Computed values

When Sc2HfPd [P4/mmm] is calculated with r2SCAN, the volume dependence of the magnetic moment, ∂ln m/∂ln V is 4.42 and the bulk modulus of elasticity is 90.7 GPa.

We ran r2SCAN+rVV10 on Y2PdSb2 [P63mc] and found that its elastic shear modulus is 41.7 GPa, its elastic modulus is 107 GPa, its lateral contraction ratio ν is 0.28, its calculated density is 6.95 g cm⁻³, its bulk modulus of elasticity is 79.5 GPa and its universal anisotropic index is 0.33.

When Ba6As3O [No. 36] is calculated with r2SCAN+rVV10, the calculated E_gap is 0.0 eV.

When Cs3Bi2I6Cl3 [No. 164] is calculated with r2SCAN+rVV10, the iodine 5p band centre (filled states only, valence band top at zero) is -1.19 eV, the occupation n_3p per Cl atom is 5.6 and the chlorine 3p band centre (filled states only, valence band top at zero) is -2.30 eV.

We ran r2SCAN on CaRu4As12 [Im-3] and found that its bulk elastic modulus is 133 GPa.

When K4CaNp3O12 [No. 229] is calculated with r2SCAN, the formation energy from the elements is -2.9 eV atom⁻¹.

When Ag4P2S7 [No. 15] is calculated with HSE06, the calculated minimum direct band gap is 2.95 eV and the calculated band-gap energy (incl. SOC) is 2.89 eV.

When Y2ZrInC [No. 123] is calculated with r2SCAN, the volume per atom is 22 Å^3/atom.

When CaNi2Si [No. 166] is calculated with r2SCAN, the spectral width of the indefinite-permittivity range is 0.84 eV and the mean ε2 over 800–2500 nm (interband only, no Drude term) is 5.7.

When ScNi5As [No. 123] is calculated with r2SCAN, the electric field gradient (EFG) Vzz at scandium nuclei is 0.24 ×10²¹ V/m², the scandium electric field gradient (EFG) asymmetry parameter is 0.00, the absolute value of the nuclear quadrupole coupling constant of scandium is 1.27 MHz, the highest NQR transition frequency for Sc is 0.273 MHz, the electric field gradient (EFG) Vzz at arsenic nuclei is 5.69 ×10²¹ V/m² and the arsenic electric field gradient (EFG) asymmetry parameter is 0.00.

We ran r2SCAN+U on Pb2MnTeO6 [No. 225] and found that its Bader volume averaged over Pb sites is 20.0 Å^3, its Bader volume averaged over Mn sites is 8.9 Å^3, its Bader volume averaged over Te sites is 8.2 Å^3 and its Bader volume averaged over O sites is 12.6 Å^3.

We ran r2SCAN+rVV10 on C6H24N4O8 [No. 2] and found that its effective mass of electrons at an angle of 19° to the normal of the ab plane is 1.1 m0, its conduction-band effective mass at 17° from [110] is 1.2 m0 and its conduction-band effective mass at 22° from [1−10] is 4.3 m0.

We ran r2SCAN on Ti2CrGe6 [No. 21] and found that its occupation n_3d per Ti atom is 3.1, its EF-referenced center of mass of the occupied Ti 3d partial DOS is -1.75 eV, its occupation n_3d per Cr atom is 5.1, its EF-referenced center of mass of the occupied Cr 3d partial DOS is -2.02 eV, its occupation n_4s per Ge atom is 1.4 and its EF-referenced center of mass of the occupied Ge 4s partial DOS is -8.50 eV.

We ran HSE06 on Ba2N2I [No. 15] and found that its calculated minimum direct band gap is 0.76 eV.

When SmCoGa4 [Cmcm] is calculated with r2SCAN, the volume per atom is 17 Å^3/atom. In experiments on it, the volume is 17.32 Å³/atom (293 K, diffraction).

We ran HSE06 on MoCrAs2 [Imm2] and found that its calculated E_gap is 0.0 eV.